DFT results

CdAs in Pbca by DFT-HSE06 → theoretical direct band gap 0.85 eV, theoretical band gap with SOC 0.62 eV
DyCrSe3 in Pnma by DFT-HSE06 (remark: 4f levels left out) → theoretical direct band gap 0.61 eV
CaMg(AsO4)F in C2/c by DFT-HSE06 → theoretical direct band gap 6.37 eV
RbSbS2 in P-1 by DFT-HSE06 → theoretical direct band gap 2.71 eV, theoretical band gap with SOC 2.67 eV
KCu2S3 in P21/c by DFT-r2SCAN → theoretical direct band gap 1.15 eV
β-PbO by DFT-HSE06 → theoretical direct band gap 3.06 eV; vs observed: PbO (P4/nmm): smallest direct gap = 2.84 eV (300 K, optical absorption)
LaSi3N5 in P212121 by DFT-HSE06 → theoretical direct band gap 4.83 eV; vs observed: optical gap = 4.5 eV (as the onset of absorption, at an unstated temperature, by diffuse reflectance)
SrSn3Se4 in Pm by DFT-HSE06 → theoretical direct band gap 0.96 eV, theoretical band gap with SOC 0.84 eV
Zn2SnSiN4 in Pc by DFT-HSE06 → theoretical direct band gap 3.00 eV, theoretical band gap with SOC 2.92 eV
reidite (ZrSiO4) in I41/a by DFT-HSE06 → theoretical direct band gap 6.08 eV, theoretical band gap with SOC 5.98 eV; vs observed: ZrSiO4 (body-centred tetragonal, I41/amd): band gap = 6.5 eV (approximate experimental value)
chalcopyrite MgSiSb2 by DFT-HSE06 → theoretical direct band gap 1.45 eV, theoretical band gap with SOC 1.30 eV
Ba2MgCl6 in P21/c by DFT-HSE06 → theoretical direct band gap 6.99 eV
Mg2Cd3Se5 in Cmc21 by DFT-HSE06 → theoretical direct band gap 2.41 eV
Er2SnI2 in R-3m by DFT-HSE06 (remark: 4f levels left out) → theoretical direct band gap 0.88 eV
HfTiO4 in P-1 by DFT-HSE06 → theoretical direct band gap 5.05 eV
Cs2SiS3 in C2/m by DFT-HSE06 → theoretical direct band gap 4.10 eV
γ-MnP4 by DFT-HSE06 → theoretical direct band gap 1.75 eV; vs observed: MnP4 (monoclinic 8-layer (8L), C2/c): band gap = 0.28 eV (single crystal, thermal gap, twice the resistivity activation energy, resistivity vs temperature)
Cu2ZnSiSeS3 in Cm by DFT-HSE06 → theoretical direct band gap 2.32 eV, theoretical band gap with SOC 2.31 eV
Gd3AuO6 in P-1 by DFT-HSE06 → theoretical direct band gap 3.53 eV, theoretical band gap with SOC 3.49 eV
ScInSe3 in Cmc21 by DFT-HSE06 → theoretical direct band gap 1.96 eV, theoretical band gap with SOC 1.41 eV
ZnMnGeO4 in Pnma by r2SCANh → theoretical direct band gap 2.39 eV, density 5.25 g/cm³, formation energy with respect to competing phases 26 meV/atom
Cd2Nb2O7 in Fd-3m by DFT-HSE06 → theoretical direct band gap 4.01 eV
zinc-blende AlP by HSEsol → theoretical direct band gap 4.19 eV, density 2.37 g/cm³, formation energy with respect to competing phases -523 meV/atom; vs observed: smallest direct gap = 3.62 eV (zincblende, 298 K), density = 2.4 g/cm³ (cubic, 300 K)
Ba3W2O9 in R-3m by DFT-HSE06 → theoretical direct band gap 4.17 eV
pyrochlore Bi2Sn2O7 by DFT-HSE06 → theoretical direct band gap 4.22 eV, density 8.56 g/cm³, formation energy with respect to competing phases 30 meV/atom
Ca2As2O7 in P-1 by DFT-HSE06 → theoretical direct band gap 5.47 eV
Ba3Fe2O6 in R-3 by r2SCAN+U → theoretical direct band gap 3.14 eV
defect chalcopyrite CdAl2Te4 in I-4 by DFT-HSE06 → theoretical direct band gap 2.52 eV, theoretical band gap with SOC 2.23 eV
BaSrPrNbO6 in P21 by DFT-HSE06 (remark: 4f levels left out) → theoretical direct band gap 4.74 eV
AgHg2InTe4 in I-42m by DFT-HSE06 → theoretical direct band gap 0.47 eV, theoretical band gap with SOC 0.19 eV
Cs3AlTe3 in P21/c by DFT-HSE06 → theoretical direct band gap 3.15 eV, theoretical band gap with SOC 2.94 eV
YbZn2As2 in P-3m1 by DFT-HSE06 → theoretical direct band gap 0.83 eV, theoretical band gap with SOC 0.50 eV